- tetragonal LiCd2GaSe4 in I-4, #82: r2SCAN lattice constant a 5.905 angstrom, c lattice constant 11.85 angstrom, density 4.964 g/cm³, mean nearest-neighbor separation 2.491 angstrom
- monoclinic BaAgSbSe3 in P21/m, #11: r2SCAN lattice constant a 8.663 angstrom, cell parameter along the b axis 4.288 angstrom, c lattice constant 9.533 angstrom, density 5.884 g/cm³, mean nearest-neighbor separation 2.838 angstrom, angle between the a and c axes of the conventional cell 105.8 degrees
- ThCr2Si2-type LaNi2As2, (001) biaxial strain, ε = -0.75%: r2SCAN lattice constant a 4.083 angstrom, c lattice constant 10.41 angstrom, density 7.772 g/cm³, mean nearest-neighbor separation 2.525 angstrom, minimum distance from Ni to its nearest neighbors 2.350 angstrom, longest Ni bond length in the first coordination shell 2.350 angstrom [experiment: unstrained LaNi2As2 (tetragonal ThCr2Si2-type, I4/mmm): c = 9.93 Å (diffraction)]
- VSeBr in P21/m: rVV10 lattice constant a 6.113 angstrom, cell parameter along the b axis 3.686 angstrom, c lattice constant 6.255 angstrom, density 4.944 g/cm³, mean nearest-neighbor separation 2.518 angstrom, average distance from Br to its 3 nearest neighbors 2.702 angstrom